| crystal | symmetry | system | functional | cell volume per atom [Å^3/atom] | measured |
|---|---|---|---|---|---|
| ordered Ta₀.₅Nb₀.₅S₂ | R3m, #160 | - | SCAN+rVV10 | 19 | - |
| CaTiPb2O6 | P4mm | - | MACE-MPA-0 (machine-learned potential) | 15 | - |
| Cu₉In₂Ge | P4/mmm, #123 | -1% biaxial strain in the (110) plane | PBEsol | 13 | - |
| GdOH | R-3m, #166 | +3% biaxial strain in the (0001) plane | PBEsol | 13 | - |
| SnZn₅Se₂Te₄ | P3m1, #156 | - | PET-MAD-S 1.6 (machine-learned potential) | 29 | - |
| InB₂N₃ | P6₃/m, #176 | - | rVV10 | 11 | - |
| Cu5Ge | R32 | -0.75% uniaxial strain along [11-20] | PBEsol | 12 | - |
| Fe₅Co₄Pt | P4/mmm, #123 | +2.4% uniaxial strain along [001] | PET-OMat-S (machine-learned potential) | 12 | - |
| Ta₂Mo₅ | C2/m, #12 | - | EAM (force field) | 16 | - |
| HgGaAlSe₃Te | P1, #1 | - | PBEsol | 27 | - |
| CsTl₂OCl | P4/mbm, #127 | - | LDA | 27 | - |
| C₂₀H₁₆Br₄FeS₈Se₈ | P-1, #2 | -0.8% biaxial strain in the (010) plane | r2SCAN+D3(BJ) | 16 | - |
| Ba2SrSn2O7 | I4/mmm | at 10 GPa | SevenNet-l3i5 (machine-learned potential) | 15 | - |
| La4Ga3 | R-3 | - | PBEsol | 26 | - |
| IrPt2PdSi4 | Pm | - | PET-OMAD-S (machine-learned potential) | 15 | - |
| Pd₈Ni₃Pt | P1, #1 | - | PBEsol | 14 | - |
| ZnInGaSe₃Te | P1, #1 | +2.4% uniaxial strain along [100] | r2SCAN | 28 | - |
| Nb₄Al₃ | I4/mmm, #139 | -1.5% biaxial strain in the (001) plane | PBEsol | 17 | - |
| B2 CoFe | - | - | SevenNet-l3i5 (machine-learned potential) | 11 | volume = 11.66 Å³/atom (diffraction) |
| Sr₂IrPt₃In₄ | P-4m2, #115 | - | PBEsol | 22 | - |
| In₂Ga₂BAs₅ | Cm, #8 | - | PBEsol | 23 | - |
| Cs₂CaSnO₄ | P1, #1 | - | PBEsol | 17 | - |
| Co₃CuSe₄S₄ | C2/m, #12 | - | PET-MAD-S 1.6 (machine-learned potential) | 17 | - |
| HfIr | P4/mmm, #123 | - | MS2 | 17 | - |
| MgLa₂C₂ | I4/mmm, #139 | - | PBEsol | 21 | - |
| Mg₃MoO₆ | R3, #146 | - | B1WC | 10 | - |
| LuScH4F2 | I4/mmm | - | r2SCAN | 16 | - |
| chrome carbide | P4/mbm, #127 | +1.5% biaxial strain in the (110) plane | PET-OMAD-S (machine-learned potential) | 8 | unstrained Cr3C2 (Pnma): volume = 8.98 Å³/atom (diffraction) |
| ordered Cd₀.₂Hg₀.₆Mg₀.₂Se | Imm2, #44 | - | PET-OMAD-S (machine-learned potential) | 28 | - |
| ordered In₀.₇₅Ga₀.₂₅Se₀.₇₅S₀.₂₅ | Cm, #8 | +1% biaxial strain in the (100) plane | r2SCAN+D3(BJ) | 28 | - |
| Sc₂PdSi₂ | C2/m, #12 | +1.2% uniaxial strain along [001] | PET-OMAD-S (machine-learned potential) | 17 | - |
| PuGa₂ | P6/mmm, #191 | - | MACE-MPA-0 (machine-learned potential) | 20 | - |